DFT results

α-Ga2O3 [R-3c], As on O's site, charge -1, no free-carrier scattering, 1e20 defects/cm³, 300 K, relaxation-time approximation by PBEsol (partly with r²SCAN force constants) + T-matrix and Boltzmann transport (remark: the same calculation in r2SCAN missed its lab check on dopants that give free carriers; the defect's scattering is probably a little low) => frequency below which phonons contribute 50% of κ_L 2.4 THz, phonon mean free path (MFP) at which cumulative κ reaches 50% of the total 40 nm
SiH2Cl on Ni/Si-terminated NiSi(111) with preadsorbed acac (1.9 nm⁻²), 1.54 nm² cell, acac: acetylacetonate by rev-vdW-DF2 => net Bader charge of the adsorbate -0.31 e, ΔΦ_ads 0.05 eV, largest harmonic frequency of the adsorbed species 2134 cm⁻¹
TS2 for Si–N bond cleavage in Si(NHSiH3)(OH)2–NHSiH3 (silicon nitride cluster model) by HF2⁻ in water, 3 further explicit waters, etchant at 1 mol/L, associative path; at this point: Si-N breaks by B3LYP-D4/C-PCM => Si–N_LG distance (LG: leaving group) 2.547 Å, imaginary frequency (absolute value) 113 cm⁻¹
isolated system of one neutral copper atom and one neutral tungsten atom, most stable electronic state found, E = 0 for the dissociated atoms by scalar-relativistic r²SCAN (remark: not checked against measurements; lacks spin-orbit coupling, which matters here) => interaction energy at a separation of 1.6 Å 6.994 eV, interaction energy at a separation of 1.8 Å 1.386 eV, interaction energy at a separation of 2 Å -0.950 eV, interaction energy at a separation of 2.2 Å -1.809 eV
B/P co-doped amorphous silica (3 B and 2 P per 14 Si, Si28B6P4O75 supercell), reaction P=O + H2O → P(OH)-OH of one molecule with one P=O bond, for one 1.46 Å P=O bond chosen for a low-energy transition state, attacked P bonded to 4 O, double-bonded O to 1 P by PBE0-D3(BJ) on r²SCAN+rVV10 geometries (remark: the glass is a bond-switching model; a higher saddle may lie on the way) => calculated Γ-point band gap of the cell at the transition state 7.35 eV
Si replacing Mo at the (114)[1-10] STGB in C11b MoSi2, Γ = 1/0.81 nm⁻² (antisite atoms) by DFT-PBEsol (remark: not checked against measurements; the fracture surfaces are metastable) => embrittling potency per antisite atom in the Rice-Wang model, in the sign convention negative = embrittler and positive = cohesion enhancer, for the most stable site on either fracture surface -3.49 eV
Si on Ta's site in amorphous Ta50N32O18, mean over sites by RPBE on r²SCAN geometries (remark: not checked against measurements; a learned potential made the glass; some hops don't start from their lowest state; sites were chosen for an easy hop of the host's atom) => vacancy exchange barrier with a neighboring Ta vacancy 1.27 eV
dissociation of adsorbed WOF3 into WOF2* and F* on Si-terminated t-WSi2(112) (tetragonal) by r²SCAN+rVV10//rev-vdW-DF2 (remark: the same calculation in rev-vdW-DF2 missed its lab check; no saddle, as the path falls straight to the products; the top lies below the separated reactants or products) => ΔE_max of the proposed path vs. adsorbed reactant -0.10 eV
CH3N(CH3)CH2CN(CH)CH3 adsorbed on Al/Co-terminated CoAl(110) by RPBE//rev-vdW-DF2 (remark: the same calculation in rev-vdW-DF2 missed its lab check) => formation energy relative to CH4(g), NH3(g) and H2(g) 8.41 eV
reaction 19/3 AlI3(g) + 5 NiCl2(g) → Ni5Al3(s) + 10/3 AlCl3(g) + 19/2 I2(g) by optB88-vdW//rev-vdW-DF2 (remark: this method missed its lab check, putting depositions too far uphill) => reaction energy (electronic) -3.59 eV, Gibbs reaction energy at 200 °C, all gases at 1 bar each -3.14 eV, Gibbs reaction energy at 300 °C, all gases at 1 bar each -3.05 eV, Gibbs reaction energy at 400 °C, all gases at 1 bar each -2.94 eV
Co (cobalt metal) [P63/mmc], (0001) surface plane, unreconstructed surface by LDA on rescaled PBEsol geometries (remark: not checked against measurements) => work function φ 5.4 eV [lab value: Co (hcp, P63/mmc): work function 5.1 eV ((0001) face, 300 K, photoemission)]
gaseous tetrakis(dimethylamido)titanium (Ti(NMe2)4), Ti atom (bonded to 4 N), isolated molecular species by RPBE ΔSCF on r²SCAN+rVV10 geometries (remark: less sure for a transition metal in a compound) => Ti 2p3/2 binding energy shift relative to Ti bonded to 4 Cl in gas-phase TiCl4 -4.20 eV